crystal  symmetry  system  experiment  functional  remark  theoretical band gap [eV]
Ga2SSe2  Imm2, no. 44  +1% (001) biaxial strain  -  r2SCAN+D3(BJ)  -  1.78
ordered Na0.5Rb0.5Te0.5Se0.5  P3m1, no. 156  -  -  HSE06  -  0.94
CuAl2  P2/m  -  CuAl2 (CuAl2 type, I4/mcm): band gap = 0 eV (a metal, no gap)  HSE03  -  0.00
AsGa6P4Sb  P3m1, no. 156  lattice fixed to that of In6P4AsSb  -  HISS  -  0.00
Au5Sc  F-43m, no. 216  lattice fixed to that of YAu5  -  HSEsol  -  0.00
BeHg3S2Se2  Fmm2, no. 42  -  -  HSE06  -  1.04
Na2YKI5Br  P1  on the lattice of Na2YAgI5Br  -  HSE06  -  4.41
CuO2P  I-42d, no. 122  lattice fixed to that of CuBO2  -  HSE06  -  0.00
ordered VTa0.5Nb0.5C2  Pmmm, no. 47  -  -  HSE06  -  0.00
Br6LiRb2Y  Fm-3m, no. 225  lattice fixed to that of Rb2LiYCl6  -  GGA-PBEsol  -  3.78
AgAu2TeSe3I  Cm  +3% uniaxial strain along [001]  -  GGA-PBEsol  -  0.39
ε-FeSi  P2_13, no. 198  +3% (001) biaxial strain  unstrained FeSi (B20 (ε), P213): band gap = 0.05 eV  TASK  -  0.20
Co4Ge4Zr3  Immm, no. 71  -2.4% (001) biaxial strain  -  HSE06  -  0.00
Fr2PdH6  Fm-3m  at 4 GPa  -  RS-DDH  -  5.28
Ag2Se2Sr  I4/mmm, no. 139  -  -  PBE0  -  1.92
Al2LaPt2  I4/mmm, no. 139  -  -  HSE06  -  0.00
InS2Sb3Se2Te2  Cm, no. 8  lattice fixed to that of Sb3GaSe2S2Te2  -  M05-2X  -  2.67
ordered CdS0.4Se0.4Te0.2  R3m, no. 160  -  -  TM  doubtful: the gap is so narrow that the bands may be crossed or inverted  0.12
Cd2HgSn2Te5  Imm2, no. 44  lattice fixed to that of HgPb2Sn2Te5  -  r²SCAN  -  0.00
MgZn2O3  I-4m2  -  MgZn2O3 (alloy, P63mc): band gap = 3.99 eV (film, optical transmission)  RS-DDH  -  3.79
Lu3MoO6  R-3  -  -  HSE06  -  2.87
ordered Mg0.4Cd0.6S  R-3m, no. 166  -  -  DD-r2SCANH  -  2.25
AlAs6Ga2In3  P-4m2, no. 115  -  -  HISS  -  1.29
Al2Ti5  C2/m, no. 12  -  -  HSE06  -  0.00